MnNbCl₆ in P3̄1m, #162; DFT (PBE); magnetic moment: 0.50 μ_B/atom
MnNiAl2 in P4/mmm; DFT (PBE); magnetic moment: 0.54 μ_B/atom; vs experimental value: Ni0.5Mn0.5Al (alloy, Pm-3m): saturation moment per atom = 0.385 μB (4 K, vibrating sample magnetometry)
Ba₃NiGaO₆ in R3̄c, #167; r2SCAN meta-GGA; magnetic moment: 0.09 μ_B/atom
CsK₂Ni₃F₉ in R3̄m, #166; r2SCAN meta-GGA; magnetic moment: 0.13 μ_B/atom
CsCuCrF6 in C2/c; r2SCAN meta-GGA; magnetic moment: 0.00 μ_B/atom
La₃VO₇ in Cmcm, #63; PBE+U; magnetic moment: 0.00 μ_B/atom
SmCuSn in P6₃mc, #186; DFT (PBEsol); magnetic moment: 1.83 μ_B/atom
Co₃Cu₃Ni₂ in Pmm2, #25, lattice fixed to that of Co₃Pd₃Ni₂; LAK; magnetic moment: 0.91 μ_B/atom
stannite Cu₂CoSiS₄, pressure: 10 GPa; DFT-LDA; magnetic moment: 0.00 μ_B/atom
Co₃Au₃Sn₂ in R3m, #160; RPBE; magnetic moment: 0.51 μ_B/atom
KMnTa₂O₇ in Pmc2₁, #26; r2SCAN meta-GGA; magnetic moment: 0.36 μ_B/atom
Heusler MnRu₂Si in Fm3̄m, #225, (001) in-plane biaxial strain of -1.5%; RPBE; magnetic moment: 0.75 μ_B/atom